Simulation summary

Calculations on AcB2C2 (P4/mbm) with r2SCAN yield an atomic volume of 12.5 A^3/atom. With r2SCAN, we obtain for Heusler Ru2TiGa (Fm-3m) an atomic volume of 13.9 A^3/atom. Experimentally, SbAsO3 (P21/c) has a volume of 16.22 Å³/atom (diffraction). Calculations on SbAsO3 (Cc) with rev-vdW-DF2 yield an atomic volume of 16.9 A^3/atom. Experiment gives TiOCl (Pmmn) a volume of 17.14 Å³/atom (diffraction). With rev-vdW-DF2, we obtain for TiOCl (Pmmn) an atomic volume of 16.2 A^3/atom. In the lab, BiSCl (Pnma) shows a volume of 25.79 Å³/atom (diffraction). Calculations on BiSCl (Pnma) with r2SCAN+rVV10 yield an atomic volume of 26.8 A^3/atom. With r2SCAN+rVV10, we obtain for SiOI2 (C2) an atomic volume of 33.2 A^3/atom. In the lab, LaPd2In (P63/mmc) shows a volume of 21.84 Å³/atom (293 K, diffraction). Calculations on LaPd2In (P63/mmc) with r2SCAN yield an atomic volume of 22.1 A^3/atom. With r2SCAN, we obtain for Au3TlSi (Pm-3m) an atomic volume of 22.8 A^3/atom.